DFT-HSE06 run on tin lead telluride Sn₃PbTe₄ (Pm3̄m) finished: ρ = 6.808 g/cm3, mean nearest-neighbor separation = 3.199 Å, unit cell dimension a = 6.398 Å, average distance from Pb to its 6 nearest neighbors = 3.199 Å, average distance from Sn to its 6 nearest neighbors = 3.199 Å
DFT-r2SCAN run on Rb₂Zn₂PAs (P6̄m2) finished: ρ = 4.141 g/cm3, mean nearest-neighbor separation = 2.804 Å, unit cell dimension a = 4.160 Å, c = 10.90 Å, average distance from the Rb site to its 12 nearest neighbors = 3.633 Å
DFT-r2SCAN run on TaNi₆Sn intermetallic (P4/mmm) finished: ρ = 11.02 g/cm3, mean nearest-neighbor separation = 2.555 Å, unit cell dimension a = 3.666 Å, c = 7.310 Å, average distance from the Ni site to its 12 nearest neighbors = 2.590 Å
DFT-r2SCAN run on silver thioaluminate (P3m1) finished: ρ = 4.501 g/cm3, mean nearest-neighbor separation = 2.412 Å, unit cell dimension a = 3.517 Å, c = 6.853 Å, minimum distance from Ag to any other atom = 2.425 Å [observed: a = 3.5, c = 6.84 Å (diffraction); AgAlS2 (chalcopyrite, I-42d): density 3.94 g/cm³]
DFT-r2SCAN run on K₃Na₃SbAs₂H₃ (R3) finished: ρ = 2.433 g/cm3, mean nearest-neighbor separation = 2.298 Å, unit cell dimension a = 8.991 Å, c = 13.48 Å, mean Sb NN distance = 1.739 Å, mean As NN distance = 1.544 Å
DFT-PBEsol run on barium calcium ruthenium sulfide Ba₂CaRuS₆ (I4/m) finished: ρ = 4.382 g/cm3, mean nearest-neighbor separation = 2.513 Å, unit cell dimension a = 6.333 Å, c = 11.49 Å, first-shell ⟨d⟩ at the S site = 2.322 Å
DFT-r2SCAN run on lithium silver titanium sulfide Li₂Ag₂TiS₄ (C222) finished: ρ = 3.061 g/cm3, mean nearest-neighbor separation = 2.380 Å, unit cell dimension a = 5.912 Å, lattice parameter b = 12.47 Å, c = 5.971 Å, average distance from the Li site to its 18 nearest neighbors = 3.665 Å
DFT-r2SCAN run on CdIn₂SiO₆ (R3̄) finished: ρ = 6.815 g/cm3, mean nearest-neighbor separation = 1.912 Å, unit cell dimension a = 5.440 Å, c = 13.29 Å, average distance from the Si site to its 6 nearest neighbors = 1.805 Å
rVV10 run on WSnS2Se2 (P-3m1) finished: ρ = 6.444 g/cm3, mean nearest-neighbor separation = 2.601 Å, unit cell dimension a = 3.597 Å, c = 12.06 Å, average distance from the W site to its 6 nearest neighbors = 2.614 Å
DFT-PBEsol run on barium cobalt copper oxide BaCoCu₂O₄ (P4/mmm) finished: ρ = 5.566 g/cm3, mean nearest-neighbor separation = 1.984 Å, unit cell dimension a = 5.499 Å, c = 3.821 Å, average distance from the Ba site to its 8 nearest neighbors = 2.806 Å
DFT-PBEsol run on AuPbBi (P3m1) finished: ρ = 12.15 g/cm3, mean nearest-neighbor separation = 2.844 Å, unit cell dimension a = 4.365 Å, c = 5.076 Å, average distance from the Pb site to its 3 nearest neighbors = 2.888 Å
rev-vdW-DF2 run on Mg2In2Se3Te2 (P-3m1) finished: ρ = 4.976 g/cm3, mean nearest-neighbor separation = 2.678 Å, unit cell dimension a = 4.183 Å, c = 16.96 Å, first-shell ⟨d⟩ at the In site = 2.534 Å
DFT-r2SCAN run on V6CuPd (Pm-3) finished: ρ = 7.455 g/cm3, mean nearest-neighbor separation = 2.417 Å, unit cell dimension a = 4.732 Å, average distance from the Cu site to its 12 nearest neighbors = 2.640 Å
DFT-r2SCAN run on W₃Ge₄Si₂ (C222) finished: ρ = 11.45 g/cm3, mean nearest-neighbor separation = 2.594 Å, unit cell dimension a = 4.719 Å, lattice parameter b = 8.215 Å, c = 6.723 Å, average distance from the W site to its 10 nearest neighbors = 2.690 Å
DFT-PBEsol run on Sn₂C₃Si₃ (Cmm2) finished: ρ = 4.783 g/cm3, mean nearest-neighbor separation = 1.870 Å, unit cell dimension a = 5.691 Å, lattice parameter b = 6.759 Å, c = 6.456 Å, average distance from the C site to its 4 nearest neighbors = 1.907 Å
DFT-r2SCAN run on MgMn2HgTe4 (Pm) (remark: not the ground state) finished: ρ = 5.264 g/cm3, mean nearest-neighbor separation = 2.763 Å, unit cell dimension a = 7.850 Å, lattice parameter b = 4.571 Å, c = 7.878 Å, conventional unit cell angle β = 109.4 °
DFT-r2SCAN run on TiCuGe (P-62m) finished: ρ = 7.090 g/cm3, mean nearest-neighbor separation = 2.498 Å, unit cell dimension a = 6.277 Å, c = 3.790 Å, average distance from the Cu site to its 4 nearest neighbors = 2.429 Å
DFT-PBEsol run on Er₂AsO₂ (I4/mmm) finished: ρ = 8.516 g/cm3, mean nearest-neighbor separation = 2.401 Å, unit cell dimension a = 3.688 Å, c = 12.65 Å, average distance from the Er site to its 4 nearest neighbors = 2.179 Å
DFT-HSE06 run on In₂S₂Se (Immm) finished: ρ = 5.021 g/cm3, mean nearest-neighbor separation = 2.609 Å, unit cell dimension a = 3.809 Å, lattice parameter b = 5.336 Å, c = 12.13 Å, average distance from the In site to its 6 nearest neighbors = 2.673 Å
DFT-r2SCAN run on Cs₂GeCl₂I₂ (I4/mmm) finished: ρ = 3.998 g/cm3, mean nearest-neighbor separation = 3.062 Å, unit cell dimension a = 5.416 Å, c = 18.78 Å, average distance from the Ge site to its 4 nearest neighbors = 2.708 Å
DFT-r2SCAN run on Au₃In intermetallic (Pmmn), at 9 GPa finished: ρ = 16.90 g/cm3, (V − V0)/V0 = -5.823 %
DFT-r2SCAN run on yttrium scandium indium selenide Y₂ScIn₃Se₆ (C2/m) finished: ρ = 5.228 g/cm3, mean nearest-neighbor separation = 2.893 Å, unit cell dimension a = 7.050 Å, lattice parameter b = 12.20 Å, c = 8.040 Å, conventional unit cell angle β = 107.0 °
DFT-r2SCAN run on Mg6HfO8 (Fm-3m) finished: ρ = 4.784 g/cm3, mean nearest-neighbor separation = 2.098 Å, unit cell dimension a = 8.563 Å, average distance from the Mg site to its 6 nearest neighbors = 2.142 Å
DFT-r2SCAN run on barium yttrium oxide Ba₂YO₄ (I4/mmm) finished: ρ = 5.502 g/cm3, mean nearest-neighbor separation = 2.306 Å, unit cell dimension a = 4.386 Å, c = 13.42 Å, average distance from the Y site to its 6 nearest neighbors = 2.217 Å
DFT-r2SCAN run on AuCu3Hg4 (P4/mmm) finished: ρ = 14.42 g/cm3, mean nearest-neighbor separation = 2.801 Å, unit cell dimension a = 4.328 Å, c = 7.316 Å, average distance from the Hg site to its 12 nearest neighbors = 2.910 Å
DFT-r2SCAN run on Y₂PtPd intermetallic (Fm3̄m) finished: ρ = 9.387 g/cm3, mean nearest-neighbor separation = 3.020 Å, unit cell dimension a = 6.974 Å, average distance from the Pt site to its 8 nearest neighbors = 3.020 Å
DFT-r2SCAN run on Pb4Sn2S2Te3Se (C2) finished: ρ = 7.154 g/cm3, mean nearest-neighbor separation = 2.968 Å, unit cell dimension a = 7.636 Å, lattice parameter b = 13.46 Å, c = 7.645 Å, conventional unit cell angle β = 109.9 °
DFT-r2SCAN run on barium zirconium titanium sulfide Ba₂ZrTiS₆ (Fm3̄m) finished: ρ = 4.216 g/cm3, mean nearest-neighbor separation = 2.633 Å, unit cell dimension a = 9.847 Å, average distance from the S site to its 2 nearest neighbors = 2.462 Å
DFT-PBEsol run on Cd₆Te₅S (I222) finished: ρ = 6.457 g/cm3, mean nearest-neighbor separation = 2.718 Å, unit cell dimension a = 4.504 Å, lattice parameter b = 7.618 Å, c = 20.16 Å, average distance from Te to its 4 nearest neighbors = 2.832 Å
DFT-r2SCAN run on PdAu₂Sn₄ intermetallic (R3̄m) finished: ρ = 10.06 g/cm3, mean nearest-neighbor separation = 2.768 Å, unit cell dimension a = 4.435 Å, c = 28.35 Å, average distance from the Au site to its 8 nearest neighbors = 2.875 Å
r2SCAN+D3(BJ) run on ScInSb2Se6 (Pm) finished: ρ = 5.525 g/cm3, mean nearest-neighbor separation = 2.702 Å, unit cell dimension a = 6.956 Å, lattice parameter b = 3.930 Å, c = 9.644 Å, conventional unit cell angle β = 90.56 °
DFT-r2SCAN run on CaHOBr (P6₃mc) finished: ρ = 3.282 g/cm3, mean nearest-neighbor separation = 1.769 Å, unit cell dimension a = 3.928 Å, c = 10.38 Å, average distance from the Ca site to its 3 nearest neighbors = 2.350 Å